Task: estimate the PBE result for cubic CaTiO3 (Pm-3m) (remark: doubtful).
Answer: directional harmonic mean hole mass ⟨1/m$_{h}$*⟩⁻¹ 1.160 mₑ

Q: What does MS2 give for TiV (Pm$\bar{3}$m) (remark: doubtful)?
A: The atomic volume is 15.1 Å3/atom.

Task: estimate the PBEsol result for CdZnSSe (Pmm2) (+2% biaxial strain in the (010) plane).
Answer: strain energy 5.817 meV per atom and average of the two in-plane principal stresses (tension taken as positive) 2.079 GPa

Q: What does PBEsol give for La3Al3N2O6 (Cm) (+2.4% uniaxial strain along [001])?
A: The atomic volume is 15.1 Å3/atom.

Task: estimate the PBE result for Ni2InSn (Fm-3m).
Answer: DOS near E$_{F}$ (about ±0.2 eV) 0.338 states/eV per atom and average electron speed at the Fermi level 7.765 10⁵ m/s

Task: estimate the HSE06@PBE result for MgCd$_{2}$ZnS$_{4}$ (Pm) (+1.2% isotropic strain within the (001) plane).
Answer: theoretical direct gap E$_{g}$,dir 2.655 eV

Q: What does PBEsol give for Ti$_{5}$Sn$_{3}$ (P6$_{3}$/mcm)?
A: The ΔH$_{f}$ is -0.43 eV atom⁻¹.

Task: estimate the PBE result for ordered Ge$_{0.75}$Si$_{0.25}$ (P$\bar{3}$m1).
Answer: lattice parameter along the a axis 4.012 angstrom, cell length c 13.18 angstrom, crystallographic density D$_{x}$ 4.449 g/cc, average distance from each atom to its closest neighbor 2.454 angstrom, shortest bond length from Ge to its first coordination sphere 2.448 angstrom and first-shell Ge bond distance (max.) 2.495 angstrom

Task: estimate the optB86b-vdW result for Ge$_{2}$SiC (P$\bar{4}$m2) (+1% isotropic strain within the (100) plane).
Answer: atomic volume 16.8 Å3/atom

Task: estimate the PBEsol result for Ge3Si3N8 (C2) (-2% uniaxial strain along [001]).
Answer: theoretical direct gap E$_{g}$,dir 3.033 eV

Task: estimate the PBEsol result for MgPbSSe (R3m).
Answer: theoretical direct gap E$_{g}$,dir 1.016 eV

Q: What does PBEsol give for Ti$_{3}$Nb$_{3}$Al$_{2}$C$_{4}$ (P3m1) (+1.5% isotropic strain within the (0001) plane)?
A: The ε$_{zz}$ (z normal to the (0001) plane) is -1.072 %.

Q: What does r2SCAN give for IrCo (R-3m)?
A: The lattice parameter along the a axis is 2.659 angstrom, the cell length c is 12.57 angstrom, the crystallographic density D$_{x}$ is 16.26 g/cc and the average distance from each atom to its closest neighbor is 2.597 angstrom.

Q: What does PBEsol give for Ni$_{3}$Sn$_{2}$Sb$_{2}$ (C2/m)?
A: The atomic volume is 17.8 Å3/atom.

In experiments on LaTaO4 (Cmc21), the volume is 13.70 Å³/atom (diffraction).
Task: estimate the optB88-vdW result for LaTaO$_{4}$ (Cmmm).
Answer: atomic volume 15.0 Å3/atom

Task: estimate the PBEsol result for Hf$_{2}$ZrTiS$_{8}$ (P$\bar{4}$2m).
Answer: theoretical E$_{g}$ 0.61 eV